Calculated properties

At the DFT (PBE) level, Pt13Ga5 (space group C2/m) shows a formation energy of -0.5 eV/atom.
At the r²SCAN+rVV10 level, antimony telluride iodide (space group P3m1) shows a volume of 36 Å³/atom. In the lab, SbTeI (C2/m) shows a volume of 34.63 Å³/atom (diffraction).